| Crystal | Space group | Case | Method | Calculated energy gap [eV] | experiment |
|---|---|---|---|---|---|
| TiCoNi2Al2 | Cmmm | (010) surface, 12.4 Å film | HSE06 hybrid DFT | 0.00 | - |
| CaMnCl₄ (calcium manganese chloride) | P2/m | - | DFT-LDA | 2.14 | - |
| Cu-Al-Zn-Ga compound Cu₁₀AlZn₃Ga₂ | Amm2 | - | EV93 | 0.00 | - |
| SrZn₂Ge₂ (strontium zinc germanide) | P4/nmm | - | r²SCAN+SOC | 0.00 | SrZn2Ge2 (I4/mmm): band gap = 0 eV (metallic, no gap) |
| SrCu₃Si₂ (strontium copper silicide) | P6₃/mmc | - | HISS | 0.00 | - |
| RbKPt₂O₄ (rubidium potassium platinum oxide) | Amm2 | (010) surface, film thickness 9.5 Å | DFT (PBEsol) | 0.00 | - |
| CsCl-type TcV | - | (110) surface, film thickness 10.6 Å | DFT-LDA | 0.00 | - |
| MgHfN₂ (magnesium hafnium nitride) | R3̄m | - | DFT (PBEsol) | 1.14 | - |
| LaScO₃ (lanthanum scandium oxide) | P6̄m2 | (112̄0) surface, film thickness 8.9 Å | r2SCAN meta-GGA | 0.93 | bulk LaScO3 (Pnma): band gap = 6.0 eV (onset of optical conductivity) |
| Ta₂VO₆ (tantalum vanadium oxide) | C2/m | - | PBEsol+DMFT | 2.43 | - |
| Pt-Cu compound Pt₃Cu₂ | P4/m | - | HISS | 0.00 | - |
| OsAl | Pm-3m | (110) surface, 6.4 Å film | EV93 | 0.00 | bulk OsAl (Pm-3m): band gap = 0 eV (a metal, no gap) |
| 3R-AgO₂Sc | - | (112̄0) surface, film thickness 4.8 Å | HSE06 hybrid DFT | 3.47 | bulk AgO2Sc (R-3m): optical gap = 3.8 eV (powder, diffuse reflectance) |
| Au-In-Sn compound Au₃In₂Sn | P2₁/m | - | rev-vdW-DF2 | 0.00 | - |
| NbTe₂ (niobium telluride) | P6₃/mmc | atomically thin sheet, 2 layers thick | r2SCAN meta-GGA | 0.00 | bulk NbTe2 (phase not stated): band gap = 0 eV (metallic, no gap) |
| Sb₂Se₆Sn₃ | P3̄1m | (101̄1) surface, film thickness 9.3 Å | HSE06 hybrid DFT | 0.64 | - |